Calculated properties

At the PBEsol level, RhNi2Ag3 (space group P4/mmm) (cell parameters taken from RhNi2Zn3) (remark: without LO-TO splitting) shows an ω_max(Γ) of 307 cm⁻¹. According to PBEsol, rock-salt barium oxide (P = 1 GPa) (remark: without LO-TO splitting) has an ω_max(Γ) of 87 cm⁻¹. Measurements on BaO (Fm-3m) at ambient pressure find a highest zone-centre phonon of 146 cm⁻¹ (infrared TO mode). At the PBEsol level, NbRuPtPd (space group Pmmm) (remark: doubtful: differences from other cells or methods may come from unequal k-meshes, smearings or other settings; without LO-TO splitting) shows an ω_max(Γ) of 216 cm⁻¹. At the MACE-MPA-0 (machine-learned potential) level, Hf3BN (space group R3m) (remark: without LO-TO splitting) shows an ω_max(Γ) of 547 cm⁻¹. According to r2SCAN, BaMgB2O5 (space group C2) (remark: without LO-TO splitting) has an ω_max(Γ) of 1377 cm⁻¹. According to PBEsol, ordered In0.5Ga0.5P (space group R3m) (cell parameters taken from InGaAs2) (remark: without LO-TO splitting) has an ω_max(Γ) of 318 cm⁻¹. Experimentally, unstrained In0.5Ga0.5P (alloy, F-43m) has a highest zone-centre phonon of 372 cm⁻¹ (infrared transmission). At the rVV10 level, BSH (space group P21/m) (remark: without LO-TO splitting) shows an ω_max(Γ) of 2607 cm⁻¹. At the PBEsol level, RbNaTeCl6 (space group P312) (cell parameters taken from RbNaTeBr6) (remark: without LO-TO splitting) shows an ω_max(Γ) of 267 cm⁻¹. At the r2SCAN level, CaPd2Sn (space group R-3m) (+3% strain applied along the [1-100] axis) (remark: without LO-TO splitting) shows an ω_max(Γ) of 218 cm⁻¹. At the MACE-MPA-0 (machine-learned potential) level, NbPt3 (space group Pm-3m) (on the lattice of NbCo3) (remark: without LO-TO splitting) shows an ω_max(Γ) of 322 cm⁻¹. At the PBEsol level, V2MoAu (space group P4/nmm) (remark: without LO-TO splitting) shows an ω_max(Γ) of 298 cm⁻¹. According to r2SCAN+D3(BJ), LaCuS2 (space group P3m1) (P = 3 GPa) (remark: without LO-TO splitting) has an ω_max(Γ) of 350 cm⁻¹.